When Ga-site In (InGa) in GaAlZnSe₄ [I4̄] (1-in-5 replacement) is calculated with DFT-PBEsol, the energy of substitution is 0.22 eV.
We ran DFT-PBEsol on Al₅PAs₄ (112̄0) [R3m] (6.0 Å thick layer) and found that its conduction band minimum below the vacuum level is 5.01 eV.
When La3LuO6 [Cm] is calculated with r2SCAN+D3(BJ) (remark: doubtful), the hole conductivity effective mass (directional harmonic mean) is 2.902 m₀.
We ran PET-OMAD-S (machine-learned potential) on SnGeCSi₉ [Cm] and found that its formation energy is 0.19 eV atom⁻¹.
We ran DFT-PBE on In₄Al₂As₅P [P1] and found that its volume per atom is 26.8 Å^3/atom.
We ran DFT-PBE on In₃NAsSb [P1] and found that its volume per atom is 26.1 Å^3/atom.
We ran DFT-PBEsol on neutral antisite Mg on the Zn sublattice (MgZn) (site 2 of 2) in Zn₄Cd₃MgO₈ [P3m1] (32 atoms per supercell, pure elements as reference) and found that its formation energy is -2.46 eV.
We ran SevenNet-l3i5 (machine-learned potential) on corundum (alumina) and found that its elastic constant C44 is 127.8 GPa, its Poisson's ratio (Hill) is 0.243, its longitudinal sound velocity vl (polycrystalline) is 10.39 km s⁻¹, its speed of sound (shear waves, polycrystal) is 6.050 km s⁻¹ and its elastic-constant Debye temperature TD is 969.6 K. In the lab, it shows a C44 of 146.8 GPa (corundum, 298 K), a Poisson's ratio of 0.24 (cutting tool ceramic), a longitudinal speed of sound of 11000 m/s, or 11 km/s (sapphire, average value), a transverse speed of sound of 6.373 km/s (polycrystal, 298 K, ultrasonic interferometry) and a Debye temperature of 1000 K (sapphire, approximate value).